Compound & Space group & System & Theory & Remark & Result & measured \\
\hline
VNaO$_{2}$ & C2/m & - & PBEsol & - & V/N 10.0 Å3/atom & - \\
CuMnO2 & P-1 & -1.5% uniaxial strain along [001] & PBE & - & V/N 11.8 Å3/atom & unstrained CuMnO2 (C2/m): volume = 11.38 Å³/atom (diffraction) \\
trigonal K$_{2}$BaMgP$_{2}$O$_{8}$ & No. 164 & -1.5% biaxial strain in (0001), no Poisson relaxation & r²SCAN & - & strain energy 5.377 meV atom⁻¹; ⟨σ$_{∥}$⟩ (tension positive) -3.987 GPa & - \\
MoWO$_{6}$ & Pmm2 & - & r²SCAN & doubtful & hole effective mass m$_{h}$* harmonically averaged over directions 1.679 mₑ & - \\
Pd$_{6}$FeMn & Fm$\bar{3}$m & - & PW91 & - & computed E$_{gap}$ 0.00 eV & - \\
4H-silicon carbide & P6$_{3}$mc & - & r²SCAN & - & V/N 10.3 Å3/atom & SiC (R3m): volume = 10.35 Å³/atom (diffraction) \\
Ga$_{3}$In$_{5}$Se$_{8}$ & P3m1 & - & PET-OMAD-S+D3(BJ) (machine-learned potential) & without LO-TO splitting & maximum zone-center phonon frequency (no LO-TO splitting) 266 cm^-1 & - \\
zinc-blende SiGe & - & - & HSEsol & - & computed direct band gap 2.427 eV & - \\
Pd$_{3}$Fe & P4/mmm & - & revPBE & not the ground state & net magnetization 0.97 μ_B/atom & Pd3Fe (Pm-3m): saturation moment per atom = 1.09 μB (experimental moment per formula unit) \\
cubic strontium titanate & Pm$\bar{3}$m & - & GLLB-SC & - & conduction-band effective mass 0.74 mₑ & electron mass = 1.5 mₑ (a cyclotron mass, at a low temperature, by quantum oscillations, on electron-doped single crystals) \\
InGaZnO4 & R3m & +2% uniaxial strain along [11-20], other dimensions held & AM05 & - & strain energy 3.506 meV atom⁻¹; uniaxial stress (tension positive) 4.531 GPa & - \\
FeAl$_{3}$Co$_{4}$ & P4/mmm & biaxially strained by +3% in the (100) plane, cell otherwise fixed & EAM (force field) & - & strain energy 15.93 meV atom⁻¹; ⟨σ$_{∥}$⟩ (tension positive) 5.845 GPa & - \\